Q: What does LDA give for ordered CdSe0.5Te0.5 (P-4m2) (+2% uniaxial strain parallel to [100])?
A: The calculated bandgap is 0.31 eV.

Task: estimate the PBEsol+D3(BJ) result for Cl4I2Na2Sn (I4/mmm).
Answer: calculated bandgap 1.33 eV

Q: What does WC give for Ba2AuP (R3m)?
A: The calculated bandgap is 0.84 eV.

Q: What does r2SCAN+D3(BJ) give for C6H12N2O4 (P-1) (at 1 GPa)?
A: The calculated bandgap is 3.39 eV.

Task: estimate the LDA result for GeHf2O8Ti (Cmmm).
Answer: calculated bandgap 1.56 eV

Q: What does HSE06 give for AgMnNaTe2 (Cm)?
A: The calculated bandgap is 1.79 eV.

Task: estimate the HSE06 result for La2OSeF2 (R-3m).
Answer: calculated bandgap 3.79 eV

Task: estimate the r2SCAN+rVV10 result for Ga2N7Sc3Y2 (R3m).
Answer: calculated bandgap 0.78 eV

Task: estimate the r2SCAN result for CsCl-type barium monosulfide (pressure: 1.5 GPa).
Answer: calculated bandgap 1.89 eV
In experiments on BaS (Fm-3m) at ambient pressure, the band gap is 3.81 eV (an indirect gap, at an unstated temperature).

Task: estimate the HSE06 result for BrCl4InK4 (Cm) (-1.2% equibiaxial strain in (001)).
Answer: calculated bandgap 4.01 eV

Task: estimate the GAM result for Ba2SrIrSe6 (Fm-3m) (remark: doubtful: a missing or small moment may come from starting with too little spin, or none).
Answer: calculated bandgap 0.00 eV

Task: estimate the HSEsol result for As4Ga7P3 (R3m).
Answer: calculated bandgap 1.64 eV

Task: estimate the r2SCAN+rVV10 result for carbon dioxide (Pa-3) (+1.5% uniaxial strain parallel to [110]).
Answer: calculated bandgap 7.34 eV

Task: estimate the AK13 result for Mg2ZnHgTe4 (Amm2).
Answer: calculated bandgap 1.56 eV

Q: What does HSE12s give for C26H12Cl4GaSe14 (P21/m) (in the unit cell of C26H12Cl4GaS14)?
A: The calculated bandgap is 0.00 eV.

Task: estimate the HSE06 result for AlCu4InSc6 (Fmmm).
Answer: calculated bandgap 0.00 eV

Task: estimate the HSE06 result for MnN2Sc6Zn (R32).
Answer: calculated bandgap 0.00 eV

Task: estimate the vdW-DF3-opt2 result for As3GeV12 (Fm-3).
Answer: calculated bandgap 0.00 eV

Q: What does r2SCAN give for cubic CaTiO3 (Pm-3m)?
A: The calculated bandgap is 2.33 eV.
Experimentally, CaTiO3 (perovskite, Pnma) has a band gap of 3.5 eV (approximate).

Q: What does HSE12s give for Au3Ni5 (I-4m2) (remark: doubtful: the cell isn't fully relaxed)?
A: The calculated bandgap is 0.00 eV.

Task: estimate the HSE06+D3(BJ) result for C22H12S2 (P21).
Answer: calculated bandgap 2.08 eV

Task: estimate the CAM-B3LYP result for monoclinic Ba2BiO6Ta (+1.5% equibiaxial strain in (010)).
Answer: calculated bandgap 6.41 eV
When Ba2BiO6Ta (R-3) is measured, the band gap is 3.2 eV (film, 40 nm, optical absorption).

Q: What does r2SCAN give for MnPd (P4/mmm) (+2% equibiaxial strain in (001)) (remark: not the ground state; doubtful: it relaxed to a cell whose proportions differ from the given one's by over 8%)?
A: The calculated bandgap is 0.00 eV.

Q: What does r2SCAN+D3(BJ) give for S6SnTaTi (P3m1) (+1% uniaxial strain parallel to [11-20])?
A: The calculated bandgap is 0.00 eV.